DFT results

* ZnInZr<sub>6</sub> [Pm-3, #200]: WC electronic density of states near the Fermi level (within about 0.2 eV) 0.673 states/eV per atom
* AlCu<sub>2</sub> [P2<sub>1</sub>/m, #11]: r²SCAN formation energy -0.2 eV/atom; vs measured: AlCu2 (phase not stated): formation enthalpy -16.5 kcal/mol (298 K)
* LuZn2SbSO5 [P1]: PBEsol incompressibility 143 GPa
* CdZnOS [Cc, #9]: PBEsol+D3(BJ) (remark: doubtful: it includes the strain energy of another functional's geometry) formation energy -1.0 eV/atom
* AlAs: PBEsol mean atomic volume 23 Å³/atom; vs measured: volume 22.67 Å³/atom (diffraction)
* Mo3Al [Cmcm], on the lattice of Ta3Al: r²SCAN (remark: doubtful: a control may not isolate what it is meant to, or may not be quite as described) electronic density of states near the Fermi level (within about 0.2 eV) 0.556 states/eV per atom
* CrNb<sub>3</sub> [P4/mmm, #123]: PBEsol incompressibility 197 GPa
* KAg3ZrSe4 [P-43m], +0.8% uniaxial strain along [110]: HISS lowest zone-center optical phonon frequency (negative if imaginary) 39.39 1/cm